Computed values

Ba2ZrTeO6 (Fm-3m), wavelength: 589 | HSE06 with independent particles, at long wavelengths | long-wave refractive index by independent particles on HSE06's bands: 2.20 | long-wave birefringence by independent particles on HSE06's bands: 0.000
magnesium indium bromide (MgInBr3) (Pnma) | r2SCAN+rVV10 | volume: 28.1 Å³ per atom [experiment: volume = 28.69 Å³/atom (diffraction)]
Al2Si2O7 (Fdd2) | r²SCAN | volume: 10.3 Å³ per atom
Zr4AsN4Br2 (R-3m), gap: HSE06, wavelength: 248, period: 100, width: 30, height: 150 | r2SCAN+rVV10, with independent particles | film's refractive index n at 248 nm: 2.66 | film's extinction coefficient k at 248 nm: 1.74
niobium beryllium silicide (NbBeSi) (Immm) | r²SCAN | energy of formation: -0.37 eV per atom
scandium indium sulfide (Sc2InS4) (Fd-3m) | r²SCAN | net moment: 0.00 μB per atom
Mg2HfTiN4 (R-3m) | r²SCAN | volume: 10.5 Å³ per atom
chalcopyrite CdSiSb2 | a fit to the RPA's screening (on r2SCAN's bands) | inverse range of the screening: 1.14 Å⁻¹
Si5C6 (R-3c) | HSE06 | net moment: 0.00 μB per atom
K2Hg2Cd4TeSe6 (P4_2nm) | HSE06 | volume: 30.6 Å³ per atom
calcium tin oxide (Ca9Sn3O2) (P-3m1) | r²SCAN | energy of formation: -1.44 eV per atom
Mn2W3O8 (P63mc) | r2SCAN+U | bulk modulus: 181 GPa
lithium tungsten oxide (LiW3O8) (P-1) | r²SCAN | bulk modulus: 128 GPa
potassium perrhenate (I4_1/amd) | r²SCAN | energy of formation: -2.02 eV per atom [experiment: KReO4 (I41/a): formation enthalpy = -1097 kJ/mol (298 K)]
AlMoO3 (R3m), temperature: 300, grain: 20 | Boltzmann equation in PET-OMat, on a structure that the potential relaxed and DFT didn't | mean lattice thermal conductivity at 300 K by the Boltzmann equation in a learned potential: 53.36 W/(m K) | lattice thermal conductivity in its best direction at 300 K by the Boltzmann equation in a learned potential: 61.36 W/(m K) | lattice thermal conductivity in its worst direction at 300 K by the Boltzmann equation in a learned potential: 37.36 W/(m K) | ratio of the best direction's lattice thermal conductivity to the worst's at 300 K by the Boltzmann equation in a learned potential: 1.64 | mean lattice thermal conductivity with one isotope of each element at 300 K by the Boltzmann equation in a learned potential: 57.03 W/(m K) | mean width of the phonons, as a share of their frequency, at 300 K by the Boltzmann equation in a learned potential: 0.51 %
(10-12) calcium telluride surface (P6_3/mmc) | r²SCAN | surface energy: 0.61 J/m²